C2H8FN4O4P in Cc, -0.8% uniaxial strain along [001]
functional: HSE06+D3
volume: 9 Å³/atom
experimental value: unstrained C2H8FN4O4P (Cc): volume 9.40 Å³/atom (120 K, diffraction)

ordered Ba$_{0.5}$Sr$_{0.5}$Pb$_2$O$_3$ in No. 38
functional: HSE06
volume: 21 Å³/atom

Cl$_2$CuO$_2$Sr$_2$ in No. 139, +3% [110] uniaxial strain
functional: PET-OMat-S (machine-learned potential)
volume: 18 Å³/atom
experimental value: unstrained Cl2CuO2Sr2 (I4/mmm): volume 17.63 Å³/atom (diffraction)

AsP$_2$Sb$_3$Sc$_6$ in No. 12, (010) in-plane biaxial strain of -1.5%
functional: PBEsol
volume: 21 Å³/atom

ordered CaHf$_{0.5}$Ti$_{0.5}$O$_3$ in No. 124
functional: HSE06
volume: 12 Å³/atom

Mg$_4$Se$_5$Sn in No. 166
functional: PBEsol
volume: 22 Å³/atom

Ca$_4$O$_{10}$Zr$_3$ in No. 139
functional: r2SCAN
volume: 14 Å³/atom

ordered RbSr$_{0.5}$Ca$_{0.5}$As$_{0.5}$P$_{0.5}$ in No. 6, +1.5% [100] uniaxial strain
functional: SevenNet-0+D3(BJ) (machine-learned potential)
volume: 35 Å³/atom

MnFe11Ir4 in Pm-3m, -0.8% biaxial strain in the (001) plane
functional: r2SCAN
volume: 13 Å³/atom

CaIrSiSn in No. 36, P = 2 GPa
functional: r2SCAN
volume: 20 Å³/atom

InSbTe$_3$ in No. 35
functional: rev-vdW-DF2
volume: 32 Å³/atom

Cl$_3$Na in No. 166, +0.5% [1-100] uniaxial strain
functional: vdW-DF-cx
volume: 29 Å³/atom